Crystal; Space group; Case; Method; Computed electronic band gap [eV]; observed
Ge2Sc2Te5; P-3m1, #164; uniaxial strain ∥ [1-100]: +1%; rVV10; 0.73; -
InS; R3m, #160; at the lattice parameters of InSe; HSE06@PBE; 0.85; unstrained InS (orthorhombic, Pnnm): band gap = 2.07 eV (4.2 K)
Ge5Si11; Pm, #6; +0.5% biaxial strain parallel to (001); GLLB-SC; 0.86; -
K2TaVO6; Fm-3m, #225; at the lattice parameters of K2TaNbO6; HSE; 1.61; -
InGa2Al3As6; Cm, #8; -1.5% biaxial strain parallel to (001); GGA-PBEsol; 0.65; -
GaInN2; P-62m, #189; -; HSE06@PBE; 1.36; In0.5Ga0.5N (alloy, wurtzite, P63mc): band gap = 1.75 eV (film, 295 K, optical absorption)
willemite-II Si3N4; -; -; GGA-PBE; 4.04; Si3N4 (amorphous): band gap = 5.0 eV (298 K)
KLaTi2O6; Amm2, #38; -; revTPSS; 2.19; -